K2WO4 [Fd-3m] was studied in DFT (r2SCAN), where its volume equals 18 A^3/atom. In experiments on K2WO4 (C2/m), the volume is 18.36 Å³/atom (diffraction).
U2ONS2 [P-4m2] was studied in r2SCAN+rVV10, where its volume equals 16 A^3/atom.
GdOF (gadolinium oxyfluoride) [Cm] was studied in DFT (r2SCAN), where its volume equals 20 A^3/atom.
Within r2SCAN+U, Ag3Ni2F7 [I4/mmm] is found to have a volume of 13 A^3/atom.